* LiO4I (I41/a): PBEsol+D3 (remark: doubtful: it relaxed to a cell whose proportions differ from the given one's by over 8%) K0 42 GPa
* Pt-Pd compound Pt4Pd (C2/m), (100) surface plane, 8.0 Å thick: DFT (r2SCAN) density of states within about 0.2 eV of the Fermi energy 1.555 states/eV per atom
* (11-20)-oriented η-Hf3N2 surface, 9.7 Å thick: DFT (PBE) calculated band-gap energy 0.00 eV
* Ni-Au-In-Bi compound Ni2AuInBi (P3m1): SevenNet-0 (machine-learned potential) ΔEf -0.04 eV per atom
* (11-20)-oriented SnGeSeTe surface (R3m), 19.1 Å thick: r²SCAN+rVV10 conduction band minimum below the vacuum level 4.17 eV
* Zr2Au (I4/mmm), (100) surface, 8.3 Å film: r²SCAN+rVV10 density of states within about 0.2 eV of the Fermi energy 0.974 states/eV per atom
* (11-20)-oriented GaIn2P2Sb surface (P3m1), 4.3 Å thick: hybrid DFT (HSE06) conduction band minimum below the vacuum level 3.44 eV
* Si7C (P-4m2): GFN1-xTB (tight binding) density of states within about 0.4 eV of the Fermi energy 0.086 states/eV per atom
* zinc titanium germanide Zn3Ti2Ge3 (C2/m): DFT-LDA density of states within about 0.4 eV of the Fermi energy 0.406 states/eV per atom
* stishovite (silica): rigid-ion Morse (force field) mean atomic volume 8.4 Å³ per atom [observed: volume 7.75 Å³/atom (diffraction)]
* Hf-Pt-Cd compound Hf4PtCd (C2/m), (100) surface plane, 22.6 Å thick: revPBE calculated band-gap energy 0.00 eV
* barium lanthanum tantalum oxide Ba2LaTaO6 (R-3), substitutional tungsten impurity at the tantalum site, 1 of 4 replaced: WC calculated largest gap near EF 3.049 eV, calculated HOMO-LUMO gap 0.000 eV
* SnSSe (P3m1), sheet, 1 layer: PET-OMat-S (machine-learned potential) (remark: doubtful: it includes the strain energy of another functional's geometry) ΔEf -0.35 eV per atom
* titanium ruthenium oxide TiRuO4, (010)-oriented film, approximately 13 Å in thickness, {110}-oriented in the parent tetragonal frame, selenium in place of the outermost oxygen: DFT (r2SCAN) magnetic moment 0.33 μB/atom
* CsCl-type CsBr (Pm-3m), Te substituting for Br, 1 in 16: hybrid DFT (HSE06) calculated largest gap near EF 3.220 eV, calculated HOMO-LUMO gap 1.230 eV, total magnetic moment per cell 1 μ_B, largest on-site spin moment 0.462 μ_B [observed: undoped CsBr (Pm-3m): band gap 7.3 eV]
* Hf (hafnium) (Fm-3m), neutral interstitial hydrogen, 27-atom host supercell: LDA (VWN) density of states within about 0.4 eV of the Fermi energy 1.368 states/eV per atom